Simulation summary

With PBEsol, we obtain for Mn3P in I-4 an a of 8.779 angstrom, a unit-cell parameter c of 4.367 angstrom, a density ρ of 7.728 g cm⁻³, a mean nearest-neighbour distance of 2.234 angstrom, a shortest Mn–neighbor distance in the first coordination shell of 2.216 angstrom and a distance from manganese to the furthest atom in its first coordination sphere of 2.793 angstrom. When Mn3P (I-4) is measured, a = 9.178 Å (Fe3P type, X-ray diffraction) and the density is 6.7 g/cm³. Calculations on Au3Cu4Si in P4/mmm (under 6 GPa) with r2SCAN yield an a of 2.768 angstrom, a unit-cell parameter c of 14.18 angstrom, a density ρ of 13.34 g cm⁻³, a mean nearest-neighbour distance of 2.601 angstrom, a shortest Cu–neighbor distance in the first coordination shell of 2.478 angstrom and a distance from copper to the furthest atom in its first coordination sphere of 3.041 angstrom. Calculations on CdZn6S7 in R3m with r2SCAN yield an a of 3.849 angstrom, a unit-cell parameter c of 66.51 angstrom, a density ρ of 4.257 g cm⁻³ and a mean nearest-neighbour distance of 2.341 angstrom. Calculations on kyanite (Al2SiO5) (biaxially strained by +1% in the (001) plane) with r2SCAN yield an a of 5.624 angstrom, a b-axis lattice constant of 7.194 angstrom, a unit-cell parameter c of 7.815 angstrom, a density ρ of 3.619 g cm⁻³ and a mean nearest-neighbour distance of 1.718 angstrom. As measured, Al2SiO5 (P-1) has a = 7.12, b = 7.848, c = 5.574 Å (single crystal, single-crystal X-ray diffraction, on the paper's own axes). As measured, unstrained Al2SiO5 (kyanite, P-1) has a density of 3.6 g/cm³ (from specific gravity). Calculations on Co2HfGe2 in I4/mmm with r2SCAN yield an a of 3.772 angstrom, a unit-cell parameter c of 9.926 angstrom, a density ρ of 10.38 g cm⁻³ and a mean nearest-neighbour distance of 2.408 angstrom. Calculations on Si3As4 in P-43m with r2SCAN yield an a of 5.327 angstrom, a density ρ of 4.218 g cm⁻³ and a mean nearest-neighbour distance of 2.398 angstrom. With r2SCAN, we obtain for C54 TiGe2 in Fddd (+1% biaxial strain in the (010) plane) an a of 5.096 angstrom, a b-axis lattice constant of 8.602 angstrom, a unit-cell parameter c of 8.819 angstrom, a density ρ of 6.636 g cm⁻³, a mean nearest-neighbour distance of 2.640 angstrom and a shortest Ge–neighbor distance in the first coordination shell of 2.640 angstrom. Experimentally, TiGe2 (Fddd) has a = 8.618, b = 5.037, c = 8.796 Å (powder XRD, on the paper's own axes). Experimentally, unstrained TiGe2 (TiSi2 type, Fddd) has a density of 6.69 g/cm³ (X-ray). Calculations on LaMnGe in Pmmn (spins up-down-up-down) with PBEsol yield an a of 4.170 angstrom, a b-axis lattice constant of 4.169 angstrom, a unit-cell parameter c of 7.243 angstrom, a density ρ of 7.027 g cm⁻³ and a mean nearest-neighbour distance of 2.713 angstrom. Calculations on ScMnAsO in P4/nmm (parallel spin configuration) with PBEsol yield an a of 3.672 angstrom, a unit-cell parameter c of 8.132 angstrom, a density ρ of 5.780 g cm⁻³ and a mean nearest-neighbour distance of 2.225 angstrom. With HSE06, we obtain for Pb2STe in Fddd (I41/amd order) an a of 6.297 angstrom, a unit-cell parameter c of 12.43 angstrom, a density ρ of 7.739 g cm⁻³ and a mean nearest-neighbour distance of 2.973 angstrom. With HSE06, we obtain for SiGe3N4O2 in P1 (+4.5% biaxial strain in the (001) plane) an a of 5.280 angstrom, a b-axis lattice constant of 5.669 angstrom, a unit-cell parameter c of 5.331 angstrom, a density ρ of 3.925 g cm⁻³, a mean nearest-neighbour distance of 1.742 angstrom and a shortest N–neighbor distance in the first coordination shell of 1.746 angstrom. Calculations on C2F6Hg2O6S2 in P-1 (under 1.5 GPa) with r²SCAN+D3(BJ) yield an a of 4.931 angstrom, a b-axis lattice constant of 5.202 angstrom, a unit-cell parameter c of 9.470 angstrom, a density ρ of 4.843 g cm⁻³, a mean nearest-neighbour distance of 1.479 angstrom and a shortest F–neighbor distance in the first coordination shell of 1.324 angstrom. With PBEsol, we obtain for PuIn2 in Cmmm (biaxially strained by +2.25% in the (100) plane) (remark: not the ground state) an a of 4.985 angstrom, a b-axis lattice constant of 9.017 angstrom, a unit-cell parameter c of 3.222 angstrom, a density ρ of 10.86 g cm⁻³, a mean nearest-neighbour distance of 3.013 angstrom and a shortest Pu–neighbor distance in the first coordination shell of 3.222 angstrom. With HSE06+D3, we obtain for GeCl3 in R-3 (under 3 GPa) an a of 5.961 angstrom, a unit-cell parameter c of 20.03 angstrom, a density ρ of 2.893 g cm⁻³, a mean nearest-neighbour distance of 2.110 angstrom, a shortest Ge–neighbor distance in the first coordination shell of 2.110 angstrom and a distance from germanium to the furthest atom in its first coordination sphere of 2.110 angstrom. Calculations on Bi3SbSeTe5 in Pm (biaxially strained by +1% in the (001) plane) with HSE06+D3 yield an a of 7.532 angstrom, a b-axis lattice constant of 4.350 angstrom, a unit-cell parameter c of 10.47 angstrom, a density ρ of 7.309 g cm⁻³, a mean nearest-neighbour distance of 3.017 angstrom and a shortest Sb–neighbor distance in the first coordination shell of 2.936 angstrom. Calculations on BaOsFeO6 in P312 with r2SCAN yield an a of 5.138 angstrom, a unit-cell parameter c of 5.613 angstrom, a density ρ of 6.204 g cm⁻³ and a mean nearest-neighbour distance of 1.972 angstrom. With PBEsol, we obtain for diiron silicide in P-3m1 (+0.8% strain applied along the [0001] axis) an a of 3.877 angstrom, a unit-cell parameter c of 4.816 angstrom, a density ρ of 7.403 g cm⁻³, a mean nearest-neighbour distance of 2.361 angstrom, a shortest Fe–neighbor distance in the first coordination shell of 2.343 angstrom and a distance from iron to the furthest atom in its first coordination sphere of 2.421 angstrom. In the lab, unstrained Fe2Si (hexagonal, P-3m1) shows a = 4.05, c = 5.09 Å. In the lab, unstrained Fe2Si (phase not stated) shows a density of 7 g/cm³. Calculations on ThMn12-type LaFe12 with r2SCAN yield an a of 8.651 angstrom, a unit-cell parameter c of 4.755 angstrom, a density ρ of 7.550 g cm⁻³ and a mean nearest-neighbour distance of 2.477 angstrom. With r2SCAN, we obtain for OsRhPtNi in Pmmm (biaxially strained by +3.6% in the (010) plane) an a of 3.881 angstrom, a b-axis lattice constant of 3.654 angstrom, a unit-cell parameter c of 3.946 angstrom, a density ρ of 16.23 g cm⁻³, a mean nearest-neighbour distance of 2.665 angstrom and a shortest Ni–neighbor distance in the first coordination shell of 2.665 angstrom. With r2SCAN, we obtain for Ga5As2Sb3 in R3m (biaxially strained by +0.75% in the (0001) plane) an a of 4.243 angstrom, a unit-cell parameter c of 51.42 angstrom, a density ρ of 5.366 g cm⁻³, a mean nearest-neighbour distance of 2.543 angstrom, a shortest Sb–neighbor distance in the first coordination shell of 2.619 angstrom and a distance from antimony to the furthest atom in its first coordination sphere of 2.659 angstrom. Calculations on an ultrathin sheet of AlB3N2P2 with HSE06 yield an a of 3.045 angstrom, a b-axis lattice constant of 5.221 angstrom, a mean nearest-neighbour distance of 1.608 angstrom and a vertical height h between the lowest and highest atoms of 3.378 angstrom. With r2SCAN, we obtain for In2Ga2STe5 in Cm an a of 14.12 angstrom, a b-axis lattice constant of 4.204 angstrom, a unit-cell parameter c of 12.25 angstrom, a density ρ of 5.233 g cm⁻³, a mean nearest-neighbour distance of 2.603 angstrom and a β angle of the conventional unit cell of 114.9 °. With HSE06, we obtain for K3TaSeTe3 in R3m (+1% uniaxial strain along [0001]) an a of 12.26 angstrom, a unit-cell parameter c of 7.165 angstrom, a density ρ of 4.056 g cm⁻³, a mean nearest-neighbour distance of 2.804 angstrom, a shortest Se–neighbor distance in the first coordination shell of 2.360 angstrom and a distance from selenium to the furthest atom in its first coordination sphere of 2.360 angstrom. With r²SCAN+D3(BJ), we obtain for ZrTaSn2S8 in P2/m (-1.2% biaxial strain in the (100) plane) an a of 8.775 angstrom, a b-axis lattice constant of 3.540 angstrom, a unit-cell parameter c of 8.622 angstrom, a density ρ of 4.773 g cm⁻³, a mean nearest-neighbour distance of 2.509 angstrom and a shortest Ta–neighbor distance in the first coordination shell of 2.455 angstrom. With r2SCAN, we obtain for Y5Cu4Ga in P4/mmm (-1.2% strain applied along the [001] axis) an a of 3.495 angstrom, a unit-cell parameter c of 17.25 angstrom, a density ρ of 6.056 g cm⁻³, a mean nearest-neighbour distance of 3.003 angstrom, a shortest Cu–neighbor distance in the first coordination shell of 2.992 angstrom and a distance from copper to the furthest atom in its first coordination sphere of 3.016 angstrom. With r²SCAN+D3(BJ), we obtain for C3H9ISn in P2_1/m (under 1.5 GPa) an a of 6.295 angstrom, a b-axis lattice constant of 7.796 angstrom, a unit-cell parameter c of 6.626 angstrom, a density ρ of 2.972 g cm⁻³, a mean nearest-neighbour distance of 1.284 angstrom and a shortest I–neighbor distance in the first coordination shell of 2.804 angstrom. With r²SCAN+rVV10, we obtain for TiPt2SSe5 in P3m1 an a of 3.643 angstrom, a unit-cell parameter c of 16.84 angstrom, a density ρ of 7.423 g cm⁻³ and a mean nearest-neighbour distance of 2.505 angstrom. With r2SCAN, we obtain for SrAs2O6 in P-31m (under 7.5 GPa) an a of 4.825 angstrom, a unit-cell parameter c of 5.282 angstrom, a density ρ of 5.199 g cm⁻³, a mean nearest-neighbour distance of 1.894 angstrom and an average As-site bond length (6 nearest neighbors) of 1.824 angstrom. When SrAs2O6 (PbSb2O6 type, P-31m) at ambient pressure is measured, a = 4.85, c = 5.41 Å. Calculations on cupric oxide in C2/m with r2SCAN (remark: doubtful) yield an a of 5.615 angstrom and a mean nearest-neighbour distance of 1.914 angstrom. Calculations on Ti4FeZn in P4/mmm with PBEsol yield an a of 2.933 angstrom, a unit-cell parameter c of 10.24 angstrom, a density ρ of 5.894 g cm⁻³ and a mean nearest-neighbour distance of 2.642 angstrom. With HSE06, we obtain for SrCaTi4O10 in P1 an a of 5.683 angstrom, a b-axis lattice constant of 5.711 angstrom, a unit-cell parameter c of 7.364 angstrom, a density ρ of 3.806 g cm⁻³, a mean nearest-neighbour distance of 1.868 angstrom and a shortest Ti–neighbor distance in the first coordination shell of 1.764 angstrom. Calculations on 1T-titanium diselenide in P-3m1 (+0.75% strain applied along the [1-100] axis) with r²SCAN+D3(BJ) yield an a of 3.556 angstrom, a unit-cell parameter c of 6.015 angstrom, a density ρ of 5.212 g cm⁻³, a mean nearest-neighbour distance of 2.547 angstrom, a shortest Se–neighbor distance in the first coordination shell of 2.547 angstrom and a distance from selenium to the furthest atom in its first coordination sphere of 2.553 angstrom. Experiment gives unstrained TiSe2 (1T, normal (high-temperature) phase, P-3m1) a = 3.527, c = 5.994 Å. Experiment gives unstrained TiSe2 (hexagonal, P-3m1) a density of 5.26 g/cm³.